Simulation summary

Within GGA-PBE, Cs3TaS4 in Cmc21 is found to have a formation energy from the elements of -1.31 eV atom⁻¹.
Within HSE06 hybrid DFT, Mn2Se2O7 in No. 5 is found to have a formation energy from the elements of -1.21 eV atom⁻¹.
Within r2SCAN+rVV10, Nb3Cs2O5Cl7 in No. 15 is found to have a formation energy from the elements of -2.40 eV atom⁻¹.
Ir2MgO6 in No. 136 was studied in r2SCAN meta-GGA, where its formation energy from the elements equals -1.35 eV atom⁻¹.
Within GGA-PBE, ZnBaSb2 in No. 139 is found to have a formation energy from the elements of -0.62 eV atom⁻¹.
CsBiF6 in R-3m was studied in GGA-PBE, where its formation energy from the elements equals -2.23 eV atom⁻¹.
ordered Zr0.5Ti0.5Co2 in No. 166 was studied in GGA-PBE, where its formation energy from the elements equals -0.32 eV atom⁻¹.
N2H8BeF4 in No. 62 was studied in r2SCAN+rVV10, where its formation energy from the elements equals -1.50 eV atom⁻¹.
Within r2SCAN meta-GGA, KTaO3 in Pm-3m is found to have a formation energy from the elements of -2.94 eV atom⁻¹. In the lab, it shows a formation enthalpy of -1408 kJ/mol (perovskite, powder, calorimetry).
Within HSE06 hybrid DFT, lanthanum beryllate in No. 15 is found to have a formation energy from the elements of -3.21 eV atom⁻¹.
lithium hydrogen sulfate in No. 1 was studied in r2SCAN+rVV10, where its formation energy from the elements equals -1.63 eV atom⁻¹. Experimentally, LiHSO4 (P21/c) has a formation enthalpy of -1143 kJ/mol.
BaPd(BO3)2 in R-3 was studied in r2SCAN meta-GGA, where its formation energy from the elements equals -2.14 eV atom⁻¹.